DFT results

Within optB88-vdW, V4AlC2P (P-6m2) is found to have a mean atomic volume of 11.6 Å³/atom.
AlB2N3 (I-4m2) (at 3 GPa) was studied in MACE-MPA-0 (machine-learned potential), where its mean atomic volume equals 7.3 Å³/atom.
marcasite-type RuN2 was studied in HSE, where its mean atomic volume equals 8.8 Å³/atom.
Experimentally, unstrained MnRh (Pm-3m) has a volume of 14.20 Å³/atom (diffraction). MnRh (Pm-3m) (+0.8% biaxial strain in the (110) plane) was studied in r2SCAN+rVV10, where its mean atomic volume equals 13.8 Å³/atom.
Cu2InSnSb2 (R3m) was studied in HSE, where its mean atomic volume equals 22.7 Å³/atom.
KB3S5 (P1) (-2.4% uniaxial strain along [010]) was studied in r²SCAN, where its mean atomic volume equals 20.6 Å³/atom.
Within r2SCAN+SOC, B3P2Bi (P3m1) is found to have a mean atomic volume of 14.4 Å³/atom.
Within SCAN+rVV10, Cu2CdGeS2Te2 (Fmm2) is found to have a mean atomic volume of 23.5 Å³/atom.
Within r²SCAN, MgNi2Al (P4/mmm) (+1.5% uniaxial strain along [110]) is found to have a mean atomic volume of 12.8 Å³/atom.
ordered Al0.5Ga0.5TaO4 (Cm) was studied in r²SCAN, where its mean atomic volume equals 12.1 Å³/atom.
In experiments on CuZr2Sb3 (P-4m2), the volume is 22.51 Å³/atom (diffraction). Within GGA-PBEsol, CuZr2Sb3 (P-4m2) is found to have a mean atomic volume of 21.4 Å³/atom.
AgSb (Amm2) was studied in GGA-PBEsol, where its mean atomic volume equals 22.9 Å³/atom.
LaScS2 (R-3m) was studied in GGA-PBEsol, where its mean atomic volume equals 20.5 Å³/atom.
Pt6Cd3Ag (Pm) was studied in HSE, where its mean atomic volume equals 16.4 Å³/atom.
Within EAM (force field), Zr2Al (I4/mcm) (remark: doubtful: it relaxed to a cell whose proportions differ from the given one's by over 8%) is found to have a mean atomic volume of 21.4 Å³/atom.
Within GGA-PBEsol, CaRuIrAs2 (I-4m2) is found to have a mean atomic volume of 18.0 Å³/atom.